[optB88-vdW] CoAl4 in I4/m, (001) face, 7.5 Å thin film (remark: doubtful: it includes the strain energy of another functional's geometry): surface formation energy = 0.90 J/m^2
[SevenNet-l3i5 (machine-learned potential)] ordered Sc0.6In0.4N in C2/m: ΔEf = -1.03 eV/atom
[rigid-ion Morse (force field)] BaSrTiO4 in I4mm, (100) surface, 9.8 Å film: surface formation energy = 1.08 J/m^2
[GGA-PBEsol] FeCo2 in P-6m2, (11-20) face, 4.9 Å thin film: net magnetic moment μ = 2.07 Bohr magnetons per atom
[GGA-PBE] Zr2Ti2VN5 in Immm (remark: not the ground state): net magnetic moment μ = 0.16 Bohr magnetons per atom
[GFN1-xTB (tight binding)] TiWS4 in Cm (remark: doubtful: it relaxed to a cell whose proportions differ from the given one's by over 8%): mean density of states in a window of roughly ±0.4 eV centred on EF = 0.551 states/eV per atom
[DFT-LDA] Si2N2O in Cmc21, (010) surface, 5.5 Å film: CBM depth below vacuum = 3.71 eV
[GGA-PBEsol] ordered Mg0.5Zn0.5O in P-4m2, neutral Mg monovacancy, 32-site supercell: average outward breathing displacement of the defect's nearest neighbours = 0.200 Å, maximum host-atom displacement = 0.207 Å
[HSE06@PBE] GaAlS3 in C2/m: calculated bandgap = 2.63 eV
[PET-MAD-S 1.6 (machine-learned potential)] Ga2AlP2As in Cm, (010) face, 5.9 Å thin film: surface formation energy = 0.90 J/m^2
[LAK] Li3SbSe3 in R-3 (remark: doubtful: it includes the strain energy of another functional's geometry): ΔEf = -0.89 eV/atom
[MACE-MPA-0 (machine-learned potential)] NaCrSe2 in R-3m: V/N = 21.3 A^3/atom [lab value: volume 20.50 Å³/atom (300 K, diffraction)]
[PET-OMat-S (machine-learned potential)] δ-WN in P-6m2, (11-20) face, 7.1 Å thin film: surface formation energy = 1.78 J/m^2
[GGA-PBEsol] rhombohedral MoS2, nanosheet, layer count 1: E_vac − E_VBM = 5.99 eV [lab value: MoS2 (2H monolayer, P63/mmc): ionisation energy 6.02 eV (monolayer, UPS)]
[GGA-PBE] WTiC2 in R-3m, neutral W monovacancy, 28-site supercell, all Δμ = 0 relative to the elemental phases: formation energy = 3.11 eV
[PET-MAD-S 1.6 (machine-learned potential)] ordered Sn0.25Si0.75 in R3, As at the Sn position (site 3 of 3), 1 of 6 replaced: substitution energy = -0.01 eV
[GGA-PBE] O3-NaCoO2 in R-3m, (11-20) surface, 8.8 Å film: CBM depth below vacuum = 3.16 eV
[GGA-PBE] Ga2Al3P4As in R3m: V/N = 21.4 A^3/atom
[GGA-PBEsol] TaW2 in P-3m1, (10-10) face, 15.8 Å thin film: mean density of states in a window of roughly ±0.2 eV centred on EF = 0.701 states/eV per atom
[GGA-PBE] CdBr2, In at the Cd position in a sheet, 1 of 12 replaced: CBM depth below vacuum = 5.11 eV
[GGA-PBE] rocksalt NaCl, neutral Cl monovacancy, 32-atom simulation cell, Na-rich chemical potentials (remark: doubtful: it includes the strain energy of another functional's geometry): formation energy = 0.90 eV
[GGA-PBEsol] CrFeSeTe in P3m1, (11-20) face, 5.8 Å thin film: work function = 4.79 eV
[GGA-PBE] NiRuSi4 in P4/mmm (remark: doubtful): mean density of states in a window of roughly ±0.4 eV centred on EF = 0.326 states/eV per atom
[r2SCAN+SOC] ZrWC2 in P-6m2: mean density of states in a window of roughly ±0.2 eV centred on EF = 0.146 states/eV per atom